Calculated properties

| Compound | Space group | System | Theory | Remark | Result | experiment |
|---|---|---|---|---|---|---|
| ordered CdTe0.25S0.75 | P-43m | - | PBEsol | - | lattice constant a 5.998 Å; density 5.183 g/cm³; mean distance to the nearest neighbour 2.576 Å; shortest distance from S to its first shell of neighbours 2.551 Å; longest distance from S to its first shell of neighbours 2.551 Å | - |
| orthorhombic platinum silicide | Pnma | +2% [100] uniaxial strain | PET-OMAD-S (machine-learned potential) | - | energy relative to the unstrained cell 2.350 meV/atom; uniaxial stress, positive in tension 2.562 GPa | - |
| Ag5PdSn2 | Pmm2 | - | PBEsol | - | density of states within about 0.2 eV of the Fermi level 0.293 states/eV per atom | - |
| TaZrSi2 | R-3m | -1% biaxial strain in the (0001) plane | MACE-MPA-0 (machine-learned potential) | - | lowest optical phonon at the zone centre (negative if imaginary) 134.3 cm⁻¹ | - |
| FePdAs2Se2 | P21 | under 5 GPa pressure | PBEsol | - | volume 16.2 Å³/atom | - |
| MoTe2 | Pa-3 | - | PET-OMat-S (machine-learned potential) | - | bulk modulus 74 GPa | MoTe2 (P63/mmc): bulk modulus = 39.41 GPa (powder, synchrotron X-ray diffraction in a diamond anvil cell) |
| ThTe2I2 | - | 2D sheet | HSE06 | - | theoretical smallest direct gap 2.254 eV | - |
| V2Se8I | I422 | uniaxial [110] strain of +1.5%, laterally clamped | PET-MAD-S 1.6 (machine-learned potential) | - | energy relative to the unstrained cell 0.516 meV/atom; uniaxial stress, positive in tension 0.403 GPa | - |
| tin carbide Sn3C2 | Imm2 | - | rev-vdW-DF2 | - | density 6.631 g/cm³; mean distance to the nearest neighbour 2.306 Å; lattice constant a 3.081 Å; lattice constant b 3.097 Å; lattice constant c 39.92 Å; mean distance from the Sn site to its first shell of neighbours 2.622 Å | - |
| ordered W0.5Mo0.5S2 | P-6m2 | under 4 GPa pressure | PBE+D3(BJ) | - | volume 16.4 Å³/atom | - |
| Al8PAs6Sb | Pmm2 | - | PET-OMAD-S (machine-learned potential) | - | lowest optical phonon at the zone centre (negative if imaginary) 72.85 cm⁻¹ | - |
| barium tin lead oxide Ba2SnPbO6 | Fm-3m | +1.6% (110) biaxial strain | CHGNet 0.3.0 (machine-learned potential) | - | energy relative to the unstrained cell 4.253 meV/atom; mean in-plane stress, positive in tension 2.643 GPa | - |
| SnGe | Imm2 | - | r2SCAN | - | volume 28.9 Å³/atom | - |
| ordered Cd0.25Mg0.75O | - | 2D sheet | PBEsol | doubtful | electron affinity 3.13 eV | - |
| intermetallic CuAl5 | P-3m1 | -1.5% [0001] uniaxial strain | r2SCAN | - | volume 15.0 Å³/atom | - |
| ScBiSb2Se2Te4 | - | 2D sheet, uniaxial strain of -1.5% parallel to the shortest primitive vector | PBE | doubtful | ionization potential 5.37 eV | - |
| ordered Ca3Si0.5Ge0.5O | Imm2 | +0.8% [100] uniaxial strain | MACE-MPA-0 (machine-learned potential) | - | energy relative to the unstrained cell 0.431 meV/atom; uniaxial stress, positive in tension 0.792 GPa | - |
| intermetallic Mg2AuAg | Fm-3m | -3% (111) biaxial strain | LDA | - | density of states within about 0.2 eV of the Fermi level 0.256 states/eV per atom; mean Fermi velocity 12.86 10⁵ m/s; mean in-plane stress, positive in tension -6.651 GPa | - |
| InScO3 | R-3c | - | PBEsol | - | lowest optical phonon at the zone centre (negative if imaginary) -157.2 cm⁻¹ | - |
| osmium iron boride OsFe3B8 | Amm2 | - | SevenNet-l3i5 (machine-learned potential) | - | lowest optical phonon at the zone centre (negative if imaginary) 109.8 cm⁻¹ | - |
| gallium aluminum phosphide Ga2AlP3 | P3m1 | under +1.2% shear between [11-20] and [1-100] | PBE | doubtful | electron effective mass 0.39 m_e | - |
| fluorite-type CoSi2 | Fm-3m | +1.6% biaxial strain in the (110) plane | GFN1-xTB (tight binding) | without LO-TO splitting | highest zone-center phonon 329 cm-1 | - |
| gallium(II) sulfide (GaS) | P-6m2 | - | PBE+D3 | - | electron effective mass 0.18 m_e | - |
| tungsten telluride (WTe2) | - | 2D sheet, uniaxial ΔL/L0 = +1% along the in-plane direction orthogonal to a shortest lattice vector | MS2 | - | density of states within about 0.2 eV of the Fermi level 0.167 states/eV per atom | - |
| Pb2Zn3S4Se | R3m | - | PBEsol | - | formation energy -0.54 eV/atom | - |
| CZGSe (Cu2ZnGeSe4) | I-4 | - | PBE | doubtful: it includes the strain energy of another functional's geometry | formation energy -0.27 eV/atom | - |
| tetragonal strontium magnesium tungstate | - | -0.8% [001] uniaxial strain | PBE | - | volume 12.8 Å³/atom | - |
| intermetallic NaPb | Pm-3m | - | r2SCAN | - | formation energy -0.21 eV/atom | NaPb (I41/acd): formation enthalpy = -45.9 kJ/mol (298 K) |
| scandium lead tin oxide Sc2PbSnO6 | R-3 | - | PBEsol | - | formation energy -2.46 eV/atom | - |
| HfCrFe2 | P4/mmm | -3.6% uniaxial strain along [001] | PET-MAD-S 1.6 (machine-learned potential) | without LO-TO splitting | highest zone-center phonon 295 cm-1 | - |
| zinc-blende Si0.5Ge0.5 | - | under 1 GPa pressure | HSE06@PBE | - | theoretical smallest direct gap 2.903 eV | - |
| Cs2PbGeI6 | Fm-3m | +3% biaxial strain in the (001) plane, other dimensions held | PBEsol | - | mean distance to the nearest neighbour 3.257 Å; shortest distance from I to its first shell of neighbours 2.918 Å; longest distance from I to its first shell of neighbours 3.217 Å | - |